We ran HSE06+D3(BJ) on SSe2 in C2, monoclinic (+1.2% equibiaxial strain in (010)) and found that its calculated lowest direct band-gap energy E_dir is 2.175 eV. We ran HSEsol on GaAl2N3 in Imm2 (on the lattice of ScAl2N3) and found that its calculated lowest direct band-gap energy E_dir is 3.961 eV. In the lab, GaAl2N3 (alloy, P63mc) shows a band gap of 4.87 eV (film, optical transmittance and reflectance).